Calculated properties

Measurements on Li2S (Fm-3m) find a volume of 15.62 Å³/atom (diffraction). PET-OMat-S (machine-learned potential) gives lithium sulphide (No. 225) a mean atomic volume of 15.4 A^3/atom. r2SCAN gives Ti2MoCN2 (No. 164) (+1.6% uniaxial strain along [1-100]) a length of lattice vector a of 3.050 Å, a unit-cell edge length c of 14.99 Å, a ρ_calc of 6.437 g/cm^3, a mean nearest-neighbor separation of 2.125 Å, a shortest center-to-vertex distance in the N coordination polyhedron of 2.109 Å and a maximum distance from N to its first-shell neighbors of 2.263 Å. MACE-MPA-0 (machine-learned potential) gives Y2HfTiO7 (No. 12) (C2/m order with 100% unlike pairs) a mean atomic volume of 15.9 A^3/atom. PBE+D3(BJ) predicts that MgSnO2 (P4mm) has a mean atomic volume of 17.0 A^3/atom.